DFT results

Formula, Symmetry, System, Theory, Remark, top zone-centre optical mode [1/cm], expt.
AlB4N5, No. 160, -, PET-MAD-S 1.6 (machine-learned potential), without LO-TO splitting, 1249, -
AgInSe2, No. 166, -, GGA-PBEsol, without LO-TO splitting, 164, "AgInSe2 (I-42d): highest zone-centre phonon 219 cm⁻¹ (single crystal, polarised far-infrared reflectivity at room temperature)"
LaPdSi, No. 187, -, GGA-PBEsol, without LO-TO splitting, 307, -
C3BrN, No. 11, P = 2 GPa, rVV10, without LO-TO splitting, 2235, -
Cu2PbO2, No. 15, -, r²SCAN, without LO-TO splitting, 610, -
Y2ScRh3, No. 123, -, PET-OMAD-S (machine-learned potential), without LO-TO splitting, 258, -
ordered Sn0.5Ge0.5O, No. 99, "(001) in-plane biaxial strain of -4.5%, no out-of-plane cell relaxation", rVV10, without LO-TO splitting, 527, -
FeGa, No. 221, lattice fixed to that of FeAl, r²SCAN, without LO-TO splitting, 284, -
FrRb2TaO4, No. 121, lattice fixed to that of FrK2TaO4, HSE, without LO-TO splitting, 865, -
Si5CGe4, No. 119, P = 12 GPa, GGA-PBEsol, without LO-TO splitting, 571, -
perovskite Ti3AlC, -, -1.2% equibiaxial strain in (001), HSE03, without LO-TO splitting, 752, -
Cd2MgSTe2, No. 119, -, PET-OMAD-S+D3(BJ) (machine-learned potential), without LO-TO splitting, 293, -